DFT results

Zn2Ga3AlO8 [R-3m], +1.8% shear strain between [1-100] and [0001] | r²SCAN | electron effective mass 0.28 m_0
C6H8Al2O4 [P-1], +1% uniaxial strain along [001] | rMS-RPBEl (remark: doubtful) | hole effective mass mh* harmonically averaged over directions 1.287 m_0
cubic TiRh₂Al [Fm-3m, #225] | r²SCAN | heat of formation -1.06 eV atom⁻¹
HfW2O8 [P-3m1], +1% biaxial strain in the (0001) plane | HSE06+D3(BJ) | computed electronic band gap 5.10 eV
cubic YFe₄Cu₃O₁₂ [Im-3, #204], parallel spins | AM05 | magnetic moment 0.44 Bohr magnetons per atom
C10H22Cl4Se2Sn [C2/c], at 1 GPa | HSE06+D3 | lattice parameter along the a axis 8.991 Å | unit-cell parameter b 11.43 Å | unit-cell edge length c 16.54 Å | mass per unit volume 2.226 g/cc | mean distance to the closest neighbouring atom 1.304 Å | minimum first-shell distance around Cl 2.395 Å [measured: C10H22Cl4Se2Sn (C2/c): a = 9.186, b = 11.811, c = 17.178 Å (single crystal, 120 K, single-crystal X-ray diffraction, on the paper's own axes)]
rhombohedral Pb₂ScBiO₆ [R-3, #148], +1.5% axial strain in the [0001] direction | HSE | computed minimum direct energy gap 2.779 eV | hole effective mass mh* harmonically averaged over directions 1.202 m_0 | E(ε) − E(0) 1.248 meV atom⁻¹ | uniaxial normal stress (compression negative) 2.214 GPa
monoclinic CuCoP₂O₇ [C2, #5], pressure: 4 GPa | HSE (remark: doubtful) | magnetic moment 0.36 Bohr magnetons per atom
CaLa3Pt2Si2 [P1] | r²SCAN | volume 25.5 Å3/atom
rhombohedral PdCu₂In₂ [R-3m, #166] | optB88-vdW | computed electronic band gap 0.00 eV
C14 PuOs₂, under +2.25% shear between [1-100] and [11-20] | GGA-PBEsol | computed electronic band gap 0.00 eV
hexagonal TiSe₂ [P6₃mc, #186], pressure: 3 GPa | r²SCAN+D3(BJ) (remark: doubtful: the average over energy may be far from the value at the Fermi level itself, and can even change the other way) | DOS within ~0.2 eV of EF 0.282 states/eV per atom
trigonal Mg₃Nb₆O₁₁ [P-3m1, #164], under biaxial strain of +1.5% in the (10-10) plane | HSE | computed electronic band gap 1.15 eV
tetragonal Sc₅IrIn₄ [P4/mmm, #123] | GGA-PBEsol | volume 20.6 Å3/atom
monoclinic Hg₃Zn₄Te₇ [Cm, #8] | GGA-PBEsol | bulk modulus K 46 GPa
tetragonal AuAlTi₂O₆ [P4/mmm, #123], pressure: 3 GPa | r²SCAN | volume strain εV -1.500 %